B₁₂SiC [R3m, no. 160] | PET-OMat-S (machine-learned potential) (remark: doubtful: the cell and its end members may not have kept one structure) | energy relative to the composition-weighted average of B₆C and B₆Si in their R3̄m forms: -26.89 meV atom⁻¹
VW [Fd3̄m, no. 227] | HISS | calculated band gap: 0.00 eV
ZrCo₃B [Pm3̄m, no. 221] | HSE06 | VRH Poisson's ratio: 0.294 | v_L (polycrystal): 6.849 km/s | transverse sound velocity v_t of the polycrystalline aggregate: 3.699 km/s | Debye temperature Θ_D from the average sound velocity: 551.1 K
ScIn₂N₃ [P3m1, no. 156], (0001)-plane biaxial strain: -2% | PET-MAD-S 1.6 (machine-learned potential) | strain energy per atom: 10.74 meV atom⁻¹ | mean in-plane stress σ_∥ (positive = tensile): -5.780 GPa
Cu2InGaS4 [I-42m] | PET-OMat-S (machine-learned potential) | B_0: 70 GPa
RuRh₃ [Pm3̄m, no. 221] | HSE06 (remark: doubtful: it includes the strain energy of another functional's geometry) | alloy formation energy referenced to the Fm3̄m phases of rhodium and ruthenium: 17.45 meV atom⁻¹
MgZn3O4 [P-4m2] | HSE06 | calculated E_g (direct): 2.930 eV; vs measured: Mg0.25Zn0.75O (alloy, wurtzite, P63mc): band gap 3.8 eV (film, 300 K, optical absorption)
CoSn₂ [Fm3̄m, no. 225], (001)-plane biaxial strain: +1% | WC | density of states within about 0.2 eV of the Fermi energy: 0.581 states/eV per atom | ⟨v_F⟩: 5.575 10⁵ m/s | strain energy per atom: 2.309 meV atom⁻¹ | mean in-plane stress σ_∥ (positive = tensile): 1.887 GPa